Hg3ZnSeTe3 (Pm, No. 6)
functional: HSE03
computed band-gap energy: 0.0 eV

Au6Sb3Te2Se (Cm, No. 8)
functional: DFT-PBEsol
min. optical phonon freq. at Γ (imag. as negative): 42.18 cm^-1

NiPt3Co4 (C222, No. 21)
functional: r2SCAN+rVV10
formation energy: -0.1 eV atom⁻¹

V4SiTe8 (F-43m, No. 216)
functional: DFT-PBEsol
remark: without LO-TO splitting
highest Γ-point phonon frequency: 324 cm^-1

K2ThCu2S4 (C2/m, No. 12), at p = 6 GPa
functional: hybrid DFT (HSE06)
min. optical phonon freq. at Γ (imag. as negative): 83.71 cm^-1

ScAgSn2 (P4/mmm, No. 123)
functional: rMS-RPBEl
average volume per atom: 22 Å3/atom

WRhCu2 (P4/mmm, No. 123)
functional: DFT-PBEsol
intrinsic resistivity at 300 K: 38 μΩ-cm

BaIn2 (P63/mmc, No. 194)
functional: DFT-PBEsol
bulk modulus B: 36 GPa

SrCu2P (I-4m2, No. 119)
functional: DFT (r2SCAN)
density: 5.175 g/cm3
nearest-neighbor distance averaged over all atoms: 2.491 angstrom
lattice parameter a: 4.158 angstrom
unit-cell edge length c: 9.121 angstrom
average Cu-site bond length (2 nearest neighbors): 2.293 angstrom

cubic MgO2
functional: r2SCAN+rVV10
average volume per atom: 9 Å3/atom

CsKSb2SSe3 (P1, No. 1), ε_biax = -0.75% in the (001) plane
functional: CAM-B3LYP
computed E_g (direct): 4.860 eV

InAlPSb (Pmm2), -3% biaxial strain in the (001) plane, other dimensions held
functional: DFT (LDA)
E_strained − E_unstrained: 22.73 meV/atom
mean in-plane stress (negative in compression): -4.903 GPa

Nb8Cu (I4/mmm, No. 139)
functional: DFT-PBEsol
remark: without LO-TO splitting
highest Γ-point phonon frequency: 217 cm^-1

MgCuCd2Se4 (I-42m, No. 121)
functional: MACE-MPA-0 (machine-learned potential)
bulk modulus B: 41 GPa

Ni4TeS3 (Pm, No. 6)
functional: rVV10
D(E) averaged from about 0.2 eV below to about 0.2 eV above E_F: 0.795 states/eV per atom

Rb2MnI5Br (I4mm, No. 107)
functional: r2SCAN+rVV10
average volume per atom: 37 Å3/atom

ZnWO4 (P2/c), +1% uniaxial strain along [010]
functional: r2SCAN+SOC
average volume per atom: 11 Å3/atom
experiment: unstrained ZnWO4 (P2/c): volume = 11.03 Å³/atom (diffraction)

Cu2Ge (P-62m, No. 189)
functional: DFT-PBEsol
average volume per atom: 13 Å3/atom

MgCdSe2 (R3m), -2.4% uniaxial strain along [0001]
functional: B3LYP
computed E_g (direct): 2.652 eV

TiAu2Cu (P4mm, No. 99)
functional: hybrid DFT (HSE06)
D(E) averaged from about 0.2 eV below to about 0.2 eV above E_F: 0.345 states/eV per atom
spin polarization near the Fermi level: 4.39 %
maximum local spin moment: 0.943 Bohr magnetons

InGaAl4P2As4 (Cm, No. 8), ε_biax = +3% in the (100) plane
functional: hybrid DFT (HSE06)
computed E_g (direct): 1.922 eV

Sr3Ca3Pt3Ag2Au (C2, No. 5)
functional: DFT (LDA)
D(E) averaged from about 0.4 eV below to about 0.4 eV above E_F: 0.412 states/eV per atom

ZrCuAg (P4/nmm, No. 129), at the lattice parameters of ZrPdAg
functional: DFT (r2SCAN)
nearest-neighbor distance averaged over all atoms: 2.810 angstrom
average Cu-site bond length (14 nearest neighbors): 3.050 angstrom

Cd2Zn3S2Se3 (R3m, No. 160), +2% biaxial strain in (11-20), no Poisson relaxation
functional: Stillinger-Weber (force field)
E_strained − E_unstrained: 9.127 meV/atom
mean in-plane stress (negative in compression): 3.050 GPa

Ta5Ti3C4 (Cm, No. 8)
functional: GAM
D(E) averaged from about 0.4 eV below to about 0.4 eV above E_F: 0.636 states/eV per atom

CaAuSb (P63mc), +2.4% uniaxial strain along [1-100], other dimensions held
functional: DFT (r2SCAN)
nearest-neighbor distance averaged over all atoms: 2.901 angstrom
shortest Au–neighbor distance in the first coordination shell: 2.752 angstrom
longest Au–neighbour distance in the first coordination sphere: 3.533 angstrom

Nb5W3 (R32, No. 155)
functional: DFT (LDA)
D(E) averaged from about 0.4 eV below to about 0.4 eV above E_F: 1.058 states/eV per atom
highest zone-center phonon frequency of the computed cell: 248.2 cm^-1

Pt6InAl (P4/mmm, No. 123)
functional: DFT-PBEsol
bulk modulus B: 239 GPa

delafossite YCuO2 (R-3m, No. 166)
functional: DFT-PBEsol
average volume per atom: 15 Å3/atom

FePTe (P21/c, No. 14)
functional: PBE0
remark: without LO-TO splitting
highest Γ-point phonon frequency: 445 cm^-1

Hf2C (P-31m), on the lattice of Ta2C
functional: PET-OMat-S (machine-learned potential)
remark: without LO-TO splitting
highest Γ-point phonon frequency: 706 cm^-1

NbS2 (R-3m, No. 166)
functional: DFT (LDA)
remark: without LO-TO splitting
highest Γ-point phonon frequency: 408 cm^-1
experiment: NbS2 (3-layer polytype, R3m): highest zone-centre phonon = 450 cm⁻¹ (Raman spectroscopy)